First-principles data

As measured, WCl4 (C2/m) has a = 11.782, b = 6.475, c = 8.062 Å (single crystal, single-crystal X-ray diffraction, on the paper's own axes). When WCl4 [C2/m] is calculated with HSEsol, the lattice constant a is 12.368 Å, the lattice constant b is 6.380 Å, the lattice constant c is 8.372 Å and the cell angle β is 130.38 degrees.

When RbYTe2O6 (Pnma) is measured, a = 13.728, b = 6.041, c = 8.632 Å (298 K, diffraction, on the paper's own axes). When RbYTe2O6 [Pnma] is calculated with HSE06, the lattice constant a is 13.931 Å, the lattice constant b is 6.024 Å and the lattice constant c is 9.030 Å.

Experimentally, Ba5B3O9F (Pnma) has a = 7.608, b = 14.83, c = 10.287 Å (orthorhombic, Sr5(BO3)3F type, Pnma setting, X-ray diffraction, on the paper's own axes). When Ba5B3O9F [Pnma] is calculated with PBE0, the lattice constant a is 7.668 Å, the lattice constant b is 14.902 Å and the lattice constant c is 10.281 Å.

As measured, Sn2SrSe4 (Fdd2) has a = 21.892, b = 21.893, c = 13.547 Å (293 K, diffraction, on the paper's own axes). We ran PBE on Sn2SrSe4 [Fdd2] and found that its lattice constant a is 21.729 Å, its lattice constant b is 21.812 Å and its lattice constant c is 14.777 Å.

As measured, EuAuSb (P63/mmc) has a = 4.669, c = 8.486 Å. We ran PBE+D3 on EuAuSb [P63/mmc] and found that its lattice constant a is 4.702 Å and its lattice constant c is 7.978 Å.

As measured, GdAs (Fm-3m) has a = 5.854 Å. We ran vdW-DF3-opt2 on rocksalt GdAs and found that its lattice constant a is 5.850 Å.

When Ta2K3AsSe11 [Cc] is calculated with PBE0, the lattice constant a is 15.116 Å, the lattice constant b is 13.404 Å, the lattice constant c is 10.083 Å and the cell angle β is 99.44 degrees.

Experiment gives NbB (Cmcm) a = 3.298, b = 8.724, c = 3.166 Å (diffraction, on the paper's own axes). We ran vdW-DF3-opt2 on CrB-type NbB and found that its lattice constant a is 3.294 Å, its lattice constant b is 8.724 Å and its lattice constant c is 3.161 Å.

When W5B21 [P63/m] is calculated with RPBE, the lattice constant a is 9.043 Å and the lattice constant c is 6.392 Å.

Measurements on CsErZnSe3 (Cmcm) find a = 4.117, b = 15.816, c = 10.857 Å (153 K, diffraction, on the paper's own axes). When CsErZnSe3 [Cmcm] is calculated with PBEsol, the lattice constant a is 4.069 Å, the lattice constant b is 15.806 Å and the lattice constant c is 10.718 Å.

In experiments on Zr5Si3 (P63/mcm), a = 7.89, c = 5.55 Å. When Mn5Si3-type Zr5Si3 [P63/mcm] is calculated with PBE, the lattice constant a is 8.002 Å and the lattice constant c is 5.576 Å.

Measurements on Cd4P2I3 (Pbca) find a = 12.654, b = 12.89, c = 12.725 Å (diffraction, on the paper's own axes). When Cd4P2I3 [Pbca] is calculated with AM05, the lattice constant a is 12.536 Å, the lattice constant b is 13.045 Å and the lattice constant c is 12.674 Å.

When ErSi2 (P6/mmm) is measured, a = 3.799, c = 4.089 Å (AlB2 type). We ran MS2 on ErSi2 [P6/mmm] and found that its lattice constant a is 4.002 Å and its lattice constant c is 3.890 Å.

As measured, CoHoO3 (Pnma) has a = 5.416, b = 7.375, c = 5.144 Å (diffraction, on the paper's own axes). We ran r2SCAN+U on orthorhombic CoHoO3 and found that its lattice constant a is 5.403 Å, its lattice constant b is 7.334 Å and its lattice constant c is 5.105 Å.

In the lab, GeTe (R3m) shows a = 4.156, c = 10.663 Å (rhombohedral). When rhombohedral GeTe is calculated with optB86b-vdW, the lattice constant a is 4.204 Å and the lattice constant c is 10.731 Å.

When SnCd2O4 (Pbam) is measured, a = 5.546, b = 9.888, c = 3.193 Å (diffraction, on the paper's own axes). We ran HSE06 on orthorhombic SnCd2O4 and found that its lattice constant a is 5.569 Å, its lattice constant b is 9.968 Å and its lattice constant c is 3.194 Å.

We ran PBEsol on Pb7O4(BO3)Br3 [C2/c] and found that its lattice constant a is 16.144 Å, its lattice constant b is 8.915 Å, its lattice constant c is 21.277 Å and its cell angle β is 97.06 degrees.

When Mg2Ca (P63/mmc) is measured, a = 6.23, c = 10.12 Å (hexagonal, phase in as-cast multiphase Mg-Ca-Mn-Zr-Y alloy, XRD). We ran HSE06 on C14 Mg2Ca and found that its lattice constant a is 6.210 Å and its lattice constant c is 10.277 Å.

When TiCl4 [P21/c] is calculated with BLYP (remark: it relaxed far from the starting structure), the lattice constant a is 17.601 Å, the lattice constant b is 11.606 Å, the lattice constant c is 17.639 Å and the cell angle β is 102.08 degrees.

In experiments on Sn2S3 (Pnma), a = 8.878, b = 3.751, c = 14.02 Å (diffraction, on the paper's own axes). We ran vdW-DF3-opt2 on ottemannite Sn2S3 [Pnma] and found that its lattice constant a is 8.833 Å, its lattice constant b is 3.798 Å and its lattice constant c is 13.962 Å.

In experiments on TaTl3S4 (I-43m), a = 7.67 Å (diffraction). We ran BEEF-vdW on TaTl3S4 [I-43m] and found that its lattice constant a is 7.951 Å.

Experimentally, ZrCr2 (Fd-3m) has a = 7.204 Å (C15). When C15 ZrCr2 [Fd-3m] is calculated with revPBE+D3, the lattice constant a is 7.034 Å.

Experiment gives ScNi2 (Fd-3m) a = 6.906 Å (diffraction). When ScNi2 [Fd-3m] is calculated with optB88-vdW, the lattice constant a is 6.885 Å.

When Pt2Er (Fd-3m) is measured, a = 7.575 Å (diffraction). When C15 Pt2Er is calculated with vdW-DF-cx, the lattice constant a is 7.568 Å.

Experiment gives Ni3TeO6 (R3) a = 5.11, c = 13.74 Å (trigonal (rhombohedral lattice), corundum-related, 300 K, hexagonal setting, X-ray diffraction). When Ni3TeO6 [R3] is calculated with HSEsol, the lattice constant a is 5.054 Å and the lattice constant c is 13.649 Å.

In experiments on ZrCl3 (P63/mcm), a = 6.36 Å (β-TiCl3 type, X-ray diffraction). When ZrCl3 [P63/mcm] is calculated with r2SCANh, the lattice constant a is 6.581 Å and the lattice constant c is 6.073 Å.

Experiment gives Cu2Y (Imma) a = 4.308, b = 6.891, c = 7.303 Å (diffraction, on the paper's own axes). We ran PBE on Cu2Y [Imma] and found that its lattice constant a is 4.296 Å, its lattice constant b is 6.849 Å and its lattice constant c is 7.364 Å.

When alpha-ZnLiPO4 is calculated with r2SCAN+rVV10, the lattice constant a is 17.171 Å, the lattice constant b is 9.682 Å, the lattice constant c is 16.950 Å and the cell angle β is 111.13 degrees.

As measured, HfGeO4 (I41/a) has a = 4.862, c = 10.497 Å. When HfGeO4 [I41/a] is calculated with BEEF-vdW, the lattice constant a is 4.905 Å and the lattice constant c is 10.667 Å.

As measured, AlVMn2 (Fm-3m) has a = 5.897 Å (L2_1 Heusler, polycrystal, 298 K, annealed, X-ray diffraction). We ran PBEsol on Heusler AlVMn2 [Fm-3m] and found that its lattice constant a is 5.741 Å.

As measured, FeTiO3 (R-3) has a = 5.088, c = 14.093 Å (ilmenite). We ran optB86b-vdW on ilmenite FeTiO3 [R-3] and found that its lattice constant a is 5.052 Å and its lattice constant c is 13.943 Å.

Experimentally, Cr2FeO4 (Fd-3m) has a = 8.37 Å (H1_1 (spinel type), diffraction). We ran HSE06 on Cr2FeO4 [Fd-3m] and found that its lattice constant a is 8.369 Å.